PBEsol predicts that potassium gallium tin sulfide (KGaSnS4) in I-4 (-1.5% biaxial strain parallel to (001)) has a static dielectric constant of 7.9.

PBEsol gives zinc indium aluminum sulfide (ZnInAlS4) in I-4 (+1.5% biaxial strain parallel to (100)) a static dielectric constant of 9.0.

PBEsol predicts that Ti3Si5C8 in P3m1 (remark: doubtful) has a static dielectric constant of 18.9.

r2SCAN gives magnesium aluminum gallium oxide (Mg2AlGa3O8) in R-3m a static dielectric constant of 9.2.

PBEsol gives HfSi5C6 in R3 (+1.5% biaxial strain in the (0001) plane) a static dielectric constant of 14.8.

r2SCAN predicts that zirconium tin oxide (ZrSn2O6) in P-31m has a static dielectric constant of 17.9.

PBEsol predicts that Al3B2As5 in Imm2 (remark: doubtful) has a static dielectric constant of 12.4.

PBEsol gives CsNO3 in Pmmn (+1% biaxial strain parallel to (100)) a static dielectric constant of 7.0. As measured, unstrained CsNO3 (phase not stated) has a static permittivity of 8.3 (single crystal, along c, 298 K, at 500 kHz).

PBEsol gives BaSiO3 in R-3m a static dielectric constant of 18.8. Experiment gives BaSiO3 (P212121) a static permittivity of 11.1 (polycrystal, 92.4% dense, Hakki-Coleman resonator).

PBEsol gives SrN3F in P2_1/m a static dielectric constant of 7.1.

PBEsol gives Zn2Ag4Si2Se3S5 in P1 (uniaxial strain ε = +3% along [100]) (remark: doubtful) a static dielectric constant of 10.1.

PBEsol gives scandium indium aluminum nitride (Sc2InAlN4) in R3m a static dielectric constant of 38.1.

PBEsol predicts that CsLiCdO2 in C2/m has a static dielectric constant of 15.1.

PBEsol gives ordered ZnS0.8Te0.2 in I-4 a static dielectric constant of 9.8.

PBEsol gives ordered PtI0.5Br1.5 in P1 (remark: doubtful) a static dielectric constant of 9.6.

PBEsol predicts that potassium sodium titanium fluoride (KNaTiF6) in P312 (+3% biaxial strain in (10-10), no Poisson relaxation) has a static dielectric constant of 6.4.